Calculated properties

## LiPt2Be (P4/mmm, tetragonal)
r²SCAN results
electron-phonon resistivity at 300 K: 3.1 uOhm cm

## GaTeCl (Pnnm, orthorhombic)
r2SCAN+rVV10 results
hole effective mass in the heaviest direction: 2.70 m_0
separation ΔE between the top valence band and the next lower band at the hole band edge: 0.17 eV
minimum CB to CB+1 separation ΔE_min around the CBM: 0.00 eV
minimum splitting between the top two valence bands near the VBM: 0.00 eV
abs(Ec↑ − Ec↓): 0.00 eV
magnitude of the exchange splitting of the valence band edge: 0.00 eV

## K2YScO4 (C2/m, monoclinic)
r²SCAN results
static dielectric constant ε0: 17.0

## Lu(H2PO2)3 (C2/m, monoclinic)
r²SCAN results
formation energy: -1.59 eV per atom

## B2O3 (boron oxide) (C2, monoclinic)
r2SCAN+rVV10 results
wavenumber of the lowest optical phonon at the Γ point: 75 cm⁻¹
highest phonon frequency at Γ with the non-analytical term correction: 1579 cm⁻¹

## Sc2BiAs (R-3m, rhombohedral)
r²SCAN results
total magnetic moment per atom: 0.00 Bohr magnetons per atom

## Cs2CuScI6 (Fm-3m, cubic)
DD-RSH-CAM with spin-orbit coupling results
theoretical energy by which the lowest direct gap exceeds the band gap with the DD-RSH-CAM functional: 0.07 eV

## ThSe2 (thorium diselenide) (Pnma, orthorhombic)
r2SCAN+rVV10 results
cell volume per atom: 25.4 A^3/atom
measured: volume 25.41 Å³/atom (diffraction)

## Ac3GaO6 (Cmc21, orthorhombic)
r²SCAN results
effective mass of electrons: 0.39 m_0

## CsNaCdSe2 (I-4m2, tetragonal)
DD-RSH-CAM with spin-orbit coupling results
theoretical VBM–CBM gap: 2.94 eV

## NaZnP (P63/mmc, hexagonal)
r²SCAN results
mass density: 3.32 g/cm^3
cohesive energy per atom: 2.53 eV per atom

## BiCuHgS3 (Pc, monoclinic)
r2SCAN with spin-orbit coupling results
fraction of the CBM spin texture along a single axis (r2SCAN): 95 %
CB-edge spin splitting Δc from r2SCAN: 46 meV
spin splitting at the top of the valence band with the r2SCAN meta-GGA: 65 meV
r²SCAN conduction-band-edge Rashba constant: 0.30 eV Å
ΔE_valley (VBM, r2SCAN): 65 meV

## Sr2InN (Cmcm)
r2SCAN+rVV10 results
mass density: 4.92 g/cm^3
energy above the convex hull of competing phases: 20 meV atom⁻¹
cohesive energy per atom: 3.52 eV per atom
density of states at the Fermi energy: 0.37 per eV per atom

## KInCl2 (Cmcm, orthorhombic)
r²SCAN results
ion-clamped dielectric constant (r²SCAN): 4.09

## Cs2RbPt2Ge2Br (Cmcm, orthorhombic)
a learned potential, on a structure that the potential relaxed and DFT didn't results
V_MLIP (MLIP-relaxed geometry, not DFT-relaxed): 34.70 A^3/atom
MLIP formation energy (MLIP-relaxed structure, no DFT relaxation): -0.696 eV per atom
MLIP energy above competing phases (MLIP-relaxed structure, no DFT relaxation): 66 meV atom⁻¹

## PtSnSe (Pca21, orthorhombic)
r²SCAN results
static dielectric constant ε0: 27.1

## NiPtS2 (Pmmm)
r²SCAN results
formation energy: -0.49 eV per atom

## Ti3Au2C2 (R-3m, rhombohedral)
r²SCAN results
cell volume per atom: 13.4 A^3/atom

## CaYb2Ga2H2 (I4/mmm, tetragonal)
PBE results
total magnetic moment per atom: 0.00 Bohr magnetons per atom

## Th3IrGa2Al3 (P-62m, hexagonal)
r²SCAN results
mass density: 9.41 g/cm^3
energy above the convex hull of competing phases: 21 meV atom⁻¹
cohesive energy per atom: 5.35 eV per atom
density of states at the Fermi energy: 0.31 per eV per atom

## Bi7Ta3O18 (C2/m, monoclinic)
r²SCAN results
formation energy: -2.02 eV per atom

## Hf3HgB4 (Pmmm)
r²SCAN results
mass density: 12.82 g/cm^3
energy above the convex hull of competing phases: 51 meV atom⁻¹
cohesive energy per atom: 6.33 eV per atom
density of states at the Fermi energy: 0.11 per eV per atom

## PbPtCl6 (R-3m)
a constant relaxation time in r2SCAN with spin-orbit coupling results
thermoelectric power for 10²¹ electrons/cm³ at 600 K assuming a constant relaxation time: -105 μV K⁻¹
S (p-type, 10²¹ cm⁻³, 600 K, constant τ): 185 μV K⁻¹

## BiTeO3F (P21)
r2SCAN+D4 results
mass density: 7.24 g/cm^3

## Li2ScBe3Si3 (P-6m2)
r²SCAN results
total magnetic moment per atom: 0.00 Bohr magnetons per atom

## Rb3TaO4 (P213)
r2SCAN+rVV10 results
theoretical VBM–CBM gap: 4.29 eV

## RbW4S8 (P-1, triclinic)
r2SCAN+rVV10, from the Fermi surface results
mean plasma frequency: 1.57 eV

## ZrHg3Cd5 (Fmm2, orthorhombic)
r2SCAN+rVV10 results
formation energy: -0.03 eV per atom

## B2 MgAg (Pm-3m)
r2SCAN, for the best-conducting or the mean polarisation results
energy of the first plasmon for the polarisation of highest conductivity or averaged over polarisations: 8.05 eV

## Li4Ga2Si2O9 (P1, triclinic)
G0W0 with spin-orbit coupling results
theoretical VBM–CBM gap: 7.41 eV

## SrSn5 (P6/mmm)
anisotropic Eliashberg theory in PBEsol results
superconducting transition temperature from anisotropic Eliashberg theory: 4.4 K

## CaCo2O4 (P2/m)
r²SCAN results
mass density: 4.98 g/cm^3
energy above the convex hull of competing phases: 74 meV atom⁻¹
cohesive energy per atom: 5.14 eV per atom